Ti$_2$N (titanium nitride) (P$\bar{3}$m1) by BEEF-vdW -> E$_f$ -1.22 eV atom⁻¹; vs experiment: Ti2N (P42/mnm): formation enthalpy = -397.4 kJ/mol (handbook value quoted as experimental)